Calculated properties

Al5NiWTa [Pmm2] | HSE06 | bulk modulus 159 GPa
calcium hexaboride [Pm-3m] | PBEsol | bulk modulus 153 GPa; vs measured: bulk modulus = 170 GPa (powder, synchrotron XRD in a diamond anvil cell at room temperature)
Ga3InAs3Sb [P3m1] | PBEsol | bulk modulus 59 GPa
NiCo3Zr2Si4 [C222] | r²SCAN | bulk modulus 188 GPa
LaW2SiGeC [P4mm] | PBEsol | bulk modulus 185 GPa
vacancy-ordered double perovskite cesium hexabromotellurate | r²SCAN | bulk modulus 11 GPa; vs measured: bulk modulus = 14 GPa (powder, synchrotron X-ray diffraction to 10.3 GPa in neon)
Ir4RuRe [P2/m] | PET-OMat-S (machine-learned potential) | bulk modulus 324 GPa
half-Heusler PdTiGe | r²SCAN | bulk modulus 149 GPa
SnAuSr2 [Amm2] | MACE-MPA-0 (machine-learned potential) (remark: doubtful: it relaxed to a cell whose proportions differ from the given one's by over 8%) | bulk modulus 30 GPa
SnCu2SrSb2 [P-3m1] | HSE06 | bulk modulus 52 GPa
ThTeF2 [Pmmn] | PBEsol | bulk modulus 101 GPa
Ni2RuAlC [P4/mmm] | r²SCAN | bulk modulus 237 GPa
Ga5AlN3P3 [P3m1] | PET-MAD-S 1.6 (machine-learned potential) | bulk modulus 118 GPa
Rh3IrZr4As4 [P-43m] | PET-OMAD-S+D3(BJ) (machine-learned potential) | bulk modulus 190 GPa
Co5Zr [F-43m] | EAM (force field) | bulk modulus 181 GPa
AlIrNbLi [P-42m] | PET-OMat-S (machine-learned potential) | bulk modulus 155 GPa
W4Ni [I4/m] | EAM (force field) | bulk modulus 227 GPa
Na2CsCl3 [P-3m1] | HSE06 | bulk modulus 19 GPa
SnSi4C5 [R3m] | GFN1-xTB (tight binding) | bulk modulus 200 GPa
Ti2N2Se [P-3m1] | HSE06 | bulk modulus 173 GPa
SrPb2Te3 [P-3m1], on the lattice of SrSn2Te3 | HSE06 | bulk modulus 47 GPa
GeSeS [P-4m2] | r2SCAN+D3(BJ) (remark: doubtful: the cell is unstable against strain in DFT) | bulk modulus 33 GPa
AgSi2As3 [Cc] | PET-OMat-S (machine-learned potential) | bulk modulus 62 GPa
In2CuAgSe4 [I-42m] | MACE-MPA-0 (machine-learned potential) | bulk modulus 46 GPa